{"formula": "ordered CdS₀.₂Te₀.₈", "sg": "I4/mmm, no. 139", "xc": "DFT (PBE)", "N(E) within ~0.2 eV of E_F [states/eV per atom]": 0.333}
{"formula": "CoPtGeSi", "sg": "Pmn21", "xc": "DFT-LDA", "N(E) within ~0.2 eV of E_F [states/eV per atom]": 0.212}
{"formula": "Se₄SnTi", "sg": "P2/m, no. 10", "xc": "r2SCAN+rVV10", "N(E) within ~0.2 eV of E_F [states/eV per atom]": 0.242}
{"formula": "BaO₆Ru₂Sr", "sg": "Amm2, no. 38", "case": "+1% biaxial strain in the (010) plane", "xc": "DFT-LDA", "N(E) within ~0.2 eV of E_F [states/eV per atom]": 0.626}
{"formula": "TaCrMoC3", "sg": "P3m1", "xc": "DFT (PBEsol)", "N(E) within ~0.2 eV of E_F [states/eV per atom]": 0.467, "spin polarization around the Fermi energy [%]": 0.06, "highest spin magnetic moment among all atomic sites [μ_B]": 1.717}
{"formula": "Co₃Fe₄Ni", "sg": "Cmmm, no. 65", "case": "-0.5% biaxial strain in the (001) plane", "xc": "DFT-LDA", "N(E) within ~0.2 eV of E_F [states/eV per atom]": 0.937, "spin polarization around the Fermi energy [%]": -59.63, "highest spin magnetic moment among all atomic sites [μ_B]": 2.618, "energy relative to the unstrained structure [meV/atom]": 0.742, "⟨σ_∥⟩ (tension positive) [GPa]": -2.061}
{"formula": "CoFe₅NiPt", "sg": "P4/mmm, no. 123", "xc": "DFT (PBEsol)", "N(E) within ~0.2 eV of E_F [states/eV per atom]": 1.012, "spin polarization around the Fermi energy [%]": -40.43, "highest spin magnetic moment among all atomic sites [μ_B]": 2.594}
{"formula": "Cs₂I₆InLi", "sg": "P4/mmm, no. 123", "xc": "DFT-LDA", "remark": "doubtful", "N(E) within ~0.2 eV of E_F [states/eV per atom]": 0.160}
{"formula": "Mn2TlP3", "sg": "P-6m2", "case": "at 9 GPa", "xc": "DFT-LDA", "N(E) within ~0.2 eV of E_F [states/eV per atom]": 0.675, "spin polarization around the Fermi energy [%]": 47.13, "highest spin magnetic moment among all atomic sites [μ_B]": 1.168}
{"formula": "Mo2As2O", "sg": "R-3m", "case": "-1.5% uniaxial strain along [0001]", "xc": "LAK", "N(E) within ~0.2 eV of E_F [states/eV per atom]": 0.685, "energy relative to the unstrained structure [meV/atom]": 3.309, "uniaxial stress σ (positive in tension) [GPa]": -3.397}
{"formula": "CoOSeZn", "sg": "P3m1, no. 156", "xc": "DFT (PBEsol)", "remark": "doubtful", "N(E) within ~0.2 eV of E_F [states/eV per atom]": 0.585}
{"formula": "VNiSi4", "sg": "R-3m", "case": "on the lattice of TiNiSi4", "xc": "DFT (PBEsol)", "N(E) within ~0.2 eV of E_F [states/eV per atom]": 0.549}
{"formula": "Ru3Rh", "sg": "Pm-3m", "case": "+1% biaxial strain in the (110) plane", "xc": "DFT (PBEsol)", "N(E) within ~0.2 eV of E_F [states/eV per atom]": 0.972, "⟨v_F⟩ [10⁵ m/s]": 6.122, "energy relative to the unstrained structure [meV/atom]": 5.866, "⟨σ_∥⟩ (tension positive) [GPa]": 6.900}
{"formula": "YReRu2Si2", "sg": "Cmmm", "case": "+1% uniaxial strain along [100]", "xc": "DFT (PBE)", "remark": "doubtful", "N(E) within ~0.2 eV of E_F [states/eV per atom]": 0.819}
{"formula": "CsCl-type RuTi", "xc": "DFT (PBE)", "N(E) within ~0.2 eV of E_F [states/eV per atom]": 0.272, "Voigt–Reuss–Hill shear modulus [GPa]": 108.1, "modulus of elasticity (Hill average) [GPa]": 277.8, "single-crystal elastic constant C11 [GPa]": 414.2, "single-crystal elastic constant C12 [GPa]": 114.9, "single-crystal elastic constant C44 [GPa]": 86.82}
{"formula": "PdPtSi₂", "sg": "P2₁/m, no. 11", "xc": "revTPSS", "N(E) within ~0.2 eV of E_F [states/eV per atom]": 0.266}
{"formula": "TaCoRe", "sg": "P3m1", "xc": "SCAN", "N(E) within ~0.2 eV of E_F [states/eV per atom]": 0.704, "⟨v_F⟩ [10⁵ m/s]": 4.455, "spin polarization around the Fermi energy [%]": -37.04, "highest spin magnetic moment among all atomic sites [μ_B]": 1.982}
{"formula": "CGe", "sg": "P6̄m2, no. 187", "xc": "revPBE", "remark": "doubtful", "N(E) within ~0.2 eV of E_F [states/eV per atom]": 0.382}
{"formula": "Bi₂HgSi", "sg": "P3m1, no. 156", "case": "at 1.5 GPa", "xc": "revPBE", "N(E) within ~0.2 eV of E_F [states/eV per atom]": 0.500, "⟨v_F⟩ [10⁵ m/s]": 4.596}
{"formula": "AlAuIn", "sg": "F4̄3m, no. 216", "xc": "DFT (PBEsol)", "N(E) within ~0.2 eV of E_F [states/eV per atom]": 0.288, "⟨v_F⟩ [10⁵ m/s]": 12.28}
{"formula": "LiScTaS4", "sg": "P2/m", "xc": "DFT (PBE)", "N(E) within ~0.2 eV of E_F [states/eV per atom]": 0.278}
{"formula": "MoNbW₂", "sg": "Imm2, no. 44", "case": "+1.8% shear strain between [001] and [100]", "xc": "DFT (PBE)", "N(E) within ~0.2 eV of E_F [states/eV per atom]": 0.428, "energy relative to the unstrained structure [meV/atom]": 1.800, "shear stress [GPa]": 1.889}
{"formula": "CuMg", "sg": "Pm3̄m, no. 221", "xc": "PBEsol+SOC", "N(E) within ~0.2 eV of E_F [states/eV per atom]": 0.298, "⟨v_F⟩ [10⁵ m/s]": 11.61}
{"formula": "ScNbGe2F6", "sg": "Amm2", "xc": "r2SCAN+rVV10", "remark": "doubtful", "N(E) within ~0.2 eV of E_F [states/eV per atom]": 0.210}
{"formula": "Ni₂PdPt₂", "sg": "Imm2, no. 44", "case": "on the lattice of CoPt2Ni2", "xc": "DFT (PBE)", "N(E) within ~0.2 eV of E_F [states/eV per atom]": 1.504, "spin polarization around the Fermi energy [%]": -47.22, "highest spin magnetic moment among all atomic sites [μ_B]": 0.770}
{"formula": "PbSn", "sg": "Fm3̄m, no. 225", "xc": "DFT (PBEsol)", "N(E) within ~0.2 eV of E_F [states/eV per atom]": 0.584}
{"formula": "NbS₄W", "case": "atomically thin sheet, -1% uniaxial strain in its plane, at right angles to a shortest lattice vector", "xc": "DFT (PBE)", "N(E) within ~0.2 eV of E_F [states/eV per atom]": 0.459}
{"formula": "AuCoNi₂Si₄", "sg": "Pm, no. 6", "case": "-1% biaxial strain in the (001) plane", "xc": "DFT (PBEsol)", "N(E) within ~0.2 eV of E_F [states/eV per atom]": 0.307, "energy relative to the unstrained structure [meV/atom]": 2.250, "⟨σ_∥⟩ (tension positive) [GPa]": -2.793}
{"formula": "Ga2TeSe", "sg": "Cm", "case": "+1.5% shear strain between [100] and [010]", "xc": "DFT-LDA", "N(E) within ~0.2 eV of E_F [states/eV per atom]": 0.018, "energy relative to the unstrained structure [meV/atom]": 0.443, "shear stress [GPa]": 0.360}
{"formula": "hcp Co", "sg": "P6₃/mmc, no. 194", "case": "-1% uniaxial strain along [0001]", "xc": "DFT (PBE)", "N(E) within ~0.2 eV of E_F [states/eV per atom]": 0.794, "⟨v_F⟩ [10⁵ m/s]": 3.895, "spin polarization around the Fermi energy [%]": -62.09, "highest spin magnetic moment among all atomic sites [μ_B]": 1.667, "experiment": "unstrained Co (P63/mmc): ordered moment 1.71 μB (powder, for Co)"}
{"formula": "IrNiSi2", "sg": "Pmm2", "xc": "DFT (PBEsol)", "N(E) within ~0.2 eV of E_F [states/eV per atom]": 0.285, "⟨v_F⟩ [10⁵ m/s]": 5.438}
{"formula": "Cs₂F₆MoZn", "sg": "Fm3̄m, no. 225", "xc": "PW91", "N(E) within ~0.2 eV of E_F [states/eV per atom]": 0.766, "spin polarization around the Fermi energy [%]": 100, "highest spin magnetic moment among all atomic sites [μ_B]": 1.669}